Simulation summary

formula & symmetry & system & functional & formation energy [eV per atom] & experiment \\
\hline
hexagonal KICl₂ & No. 194 & - & r²SCAN & -1.21 & - \\
trigonal Zn₄Ba₃Li₅ & No. 156 & - & r²SCAN & -0.10 & - \\
monoclinic Bi₂HfRb₄S & No. 6 & - & r2SCAN+rVV10 & -0.66 & - \\
cubic BiRhDyLi & No. 216 & - & r²SCAN & -0.75 & - \\
orthorhombic Ni₂Th₂La & No. 65 & NSP calculation & r²SCAN & -0.26 & - \\
Tm4RhHg2Zn & I4/mmm & - & r²SCAN & -0.61 & - \\
orthorhombic CaS₂C₂N₂ & No. 71 & - & r²SCAN & -0.46 & - \\
cubic perovskite TiSrO₃ & - & - & r²SCAN & -3.45 & formation enthalpy -1671 kJ/mol (298 K, Kubaschewski's thermochemical tables) \\
trigonal Ni₃Ti₂KSb₃ & No. 156 & - & r²SCAN & -0.53 & - \\
Na2Sr2PbO5 & P-1 & - & r²SCAN & -2.06 & - \\
monoclinic AlScSe₃ & No. 12 & - & r2SCAN+rVV10 & -1.46 & - \\
tetragonal RbB₃O₅ & No. 76 & - & r²SCAN & -2.55 & - \\
cubic In₂Li & No. 216 & - & r²SCAN & -0.22 & - \\
monoclinic AlI₃ & No. 14 & - & r2SCAN+rVV10 & -0.73 & formation enthalpy -75.2 kcal/mol (298 K) \\
hexagonal Ru₃Y₃SiAs₂ & No. 189 & - & r²SCAN & -1.08 & - \\
RhAs & Pnma & - & r²SCAN & -0.52 & - \\